Calculated properties

Within PET-OMat-S (machine-learned potential), 1T-LiTiS2 in #164 is found to have a V/N of 15.9 Å3/atom. Measurements on it find a volume of 16.03 Å³/atom (diffraction).
Cr1 Nb1 O4 in #119 was studied in SevenNet-l3i5 (machine-learned potential), where its V/N equals 12.6 Å3/atom.
Co4 Ga1 Ge3 in #146 was studied in PBEsol, where its electronic density of states near the Fermi level (within about 0.2 eV) equals 0.738 states/eV per atom, its spin polarisation in the vicinity of the Fermi level equals -47.21 % and its largest local spin magnetic moment μ_spin equals 0.263 μB.
Pb3S2Se in P-3m1 was studied in PBE (remark: without LO-TO splitting), where its highest-frequency Γ mode without LO–TO splitting equals 223 cm^-1.
Within HSE06@PBE, Cs2 I6 Sn1 Zn1 in #83 is found to have a calculated bandgap of 0.94 eV.
Within revPBE, RuCo in P3m1 is found to have a total magnetic moment per atom of 0.57 Bohr magnetons per atom.
Within PBEsol, Ga7 P3 Sb4 in #160 is found to have a calculated bandgap of 0.00 eV.
Within PET-OMat-S (machine-learned potential), C2 Nb1 Ti1 in #74 is found to have a V/N of 10.8 Å3/atom.
4H-SiC (-1.5% (0001) biaxial strain) was studied in LDA, where its V/N equals 9.9 Å3/atom. When unstrained SiC (R3m) is measured, the volume is 10.33 Å³/atom (diffraction).
Cd5 Mg1 S3 Se3 in #156 was studied in r²SCAN (remark: doubtful: it includes the strain energy of another functional's geometry), where its E_f equals -0.89 eV atom⁻¹.
rock-salt TaC (-1.6% (001) biaxial strain) was studied in PET-OMAD-S (machine-learned potential), where its lowest optical-branch frequency at the BZ center (negative for an imaginary mode) equals 534.1 cm^-1.
Within r²SCAN, Ni2 O5 Sr1 Y1 in #123 is found to have a total magnetic moment per atom of 0.33 Bohr magnetons per atom.